* Hf5RuRh4 in P4/mmm: DFT-r2SCAN average volume per atom 17.1 Å³ per atom
* ZrPdAl in P-62m: DFT-r2SCAN average volume per atom 17.7 Å³ per atom
* Cs2SrMnBr6 in P-3m1: r²SCAN+U+rVV10 average volume per atom 36.5 Å³ per atom
* Rb4Fe2S5 in P-1: r²SCAN+rVV10 average volume per atom 28.2 Å³ per atom
* Ti2Ni2Cu2InGa in P-4m2: DFT-r2SCAN average volume per atom 13.6 Å³ per atom
* Rb2SbClF6 in C2/m: DFT-r2SCAN average volume per atom 22.8 Å³ per atom
* LaYbSe3 in Cmcm: r²SCAN+rVV10 average volume per atom 26.8 Å³ per atom; vs experiment: volume 26.41 Å³/atom (diffraction)
* K4Pu3SbTe8 in R-3m: r²SCAN+rVV10 average volume per atom 36.2 Å³ per atom
* Zr2Zn2Ga in C2/m: DFT-r2SCAN average volume per atom 17.9 Å³ per atom
* Li4CeNp3S8 in R-3m: DFT-r2SCAN average volume per atom 21.9 Å³ per atom
* Hf4ZnP in I422: DFT-r2SCAN average volume per atom 18.5 Å³ per atom
* MgFe2F6 in Pnnm: r²SCAN+U average volume per atom 12.5 Å³ per atom
* NiZrS2 in Pnma: DFT-r2SCAN average volume per atom 17.2 Å³ per atom
* antiperovskite Sm3AlC: DFT-r2SCAN average volume per atom 25.2 Å³ per atom
* BaMg2Ga2 in I4/mmm: DFT-r2SCAN average volume per atom 25.8 Å³ per atom
* Sr4Ag2Zn in R-3m: DFT-r2SCAN average volume per atom 33.7 Å³ per atom
* Ca3Ga3Si2 in Cmcm: DFT-r2SCAN average volume per atom 22.6 Å³ per atom
* CuPt2RhO6 in Cmmm: DFT-r2SCAN average volume per atom 11.1 Å³ per atom
* Cs7Ca4(N3)15 in P-1: DFT-r2SCAN average volume per atom 18.0 Å³ per atom; vs experiment: volume 17.97 Å³/atom (diffraction)
* C12H12N2OS in P21: r²SCAN+rVV10 average volume per atom 9.5 Å³ per atom
* RhPd6Ag in C2/m: DFT-r2SCAN average volume per atom 15.1 Å³ per atom
* Cs3CoCl7 in P21/c: r²SCAN+U+rVV10 average volume per atom 30.1 Å³ per atom
* Cr2Rh8Zn in C2/m: DFT-r2SCAN average volume per atom 13.6 Å³ per atom
* Na2Y3(TeO3)4Cl3 in C2/c: DFT-r2SCAN average volume per atom 16.5 Å³ per atom
* KMgScCl6 in P-31c: r²SCAN+rVV10 average volume per atom 27.0 Å³ per atom
* Ba2CeMnS5 in Cmc21: r²SCAN+rVV10 average volume per atom 26.3 Å³ per atom
* Li14Cd2O9 in P-3: DFT-r2SCAN average volume per atom 9.9 Å³ per atom
* Fr6Br3Cl2 in C2/m: r²SCAN+rVV10 average volume per atom 52.1 Å³ per atom
* K2USnO6 in Fm-3m: DFT-r2SCAN average volume per atom 14.3 Å³ per atom
* Co5Pt in Amm2: DFT-r2SCAN average volume per atom 11.6 Å³ per atom
* 6H-perovskite Ba3GdRu2O9: DFT-r2SCAN average volume per atom 14.8 Å³ per atom; vs experiment: volume 14.73 Å³/atom (diffraction)
* Sc2Mg in I4/mmm: DFT-r2SCAN average volume per atom 24.1 Å³ per atom